Computed values

compound, space group, case, method, remark, maximum local spin moment [Bohr magnetons], expt.
Ti2WVO8, Cm, -, HSE06, -, 1.462, -
LiMnRhO4, Imma, -, r²SCAN, -, 2.898, -
VW2NbS8, Pmm2, "substitutional As impurity at the S site (next to 2 Nb and 1 W), x_As = 12.5%", optB88-vdW, doubtful, 0.000, -
Ca2Ti2MnO8, C2/m, -, PBE+U, -, 3.060, -
La2TiBiO6, R3, -, r²SCAN, -, 0.111, -
Ba2LaRuO6, R-3, "Ir substituting for Ru, 25% Ir", GGA-PBEsol, -, 1.465, -
molysite (iron trichloride), R-3, "two-dimensional structure, 2-layer", LDA, not the ground state, 3.800, -
MgVF5, C2/c, -, r²SCAN, -, 1.872, -
MnBi2Se2Te2, R3m, "two-dimensional structure, 2-layer", vdW-DF, -, 4.485, -
Li2MnN2, P-3m1, -, LDA, -, 2.982, -
TaV2MoO6, R3, -, vdW-DF, doubtful, 1.962, -
MgTaNbO6, P-421m, "substitutional Mo impurity at the Nb site, 1 of 4 replaced", GGA-PBEsol, "doubtful: differences from other cells or methods may come from unequal k-meshes, smearings or other settings", 0.463, -
CdCuAl4O8, F-43m, -, r²SCAN, -, 0.633, -
CrPS4, -, sheet, LAK, -, 2.996, -
CrBr3, R-3, "sheet, 2 layers", r²SCAN+rVV10, -, 3.044, -
CoSnO3, R-3, -, GGA-PBE, -, 2.677, -
HfVO4, I41md, "(110) surface plane, t_film = 7.1 Å", GGA-PBE, -, 1.287, -
Y3LuO6, R3, "Ba substituting for Y (site 1 of 3), 1 in 9", GGA-PBE, -, 0.159, -
Na2MnCl4, Pbam, "(010) surface plane, t_film = 17.6 Å", revPBE, -, 4.523, -
InAl5N6, Cm, "neutral vacancy on the Al sublattice (site 3 of 5), 24-atom host supercell", GGA-PBE, -, 0.757, -
Ni2Ga2S4Br3Cl, -, two-dimensional structure, HSE06, "doubtful: a missing or small moment may come from starting with too little spin, or none", 0.000, -
HfO2, -, "(001) film, about 8 Å thick, with V for the outermost Hf", GGA-PBEsol, -, 0.904, -
MgP2Mo2O10, P1, "neutral vacancy on the Mo sublattice (site 2 of 2), 30-atom host supercell", GGA-PBE, doubtful, 0.399, -
V2Cl3Br3, -, two-dimensional structure, GGA-PBE, -, 1.770, -
ferric antimonate, -, "(110)-oriented slab, with a thickness of about 7 Å, orientation given in the ordered crystal's own axes", GGA-PBE, -, 2.596, -
Na2CeYSe4, C2/m, -, HSEsol, -, 0.988, -
InFe3O6, R3, -, r²SCAN, -, 4.036, -
hcp Gd, P63/mmc, "(0001) surface, 8.7 Å film", r²SCAN, -, 7.213, -
EuMnCoAs2, I-4m2, -, PBEsol+U, -, 6.710, -
Sc2BiFeO6, R3, -, GGA-PBE, -, 3.943, -
cobalt(II) aluminate spinel, -, -, GGA-PBE, -, 2.667, "ordered moment = 2.4 μB (spinel, powder, for Co, 1.6 K, zero-field 59Co NMR with measured hyperfine coupling)"
KCoO2, Cmme, -, LDA, -, 2.200, -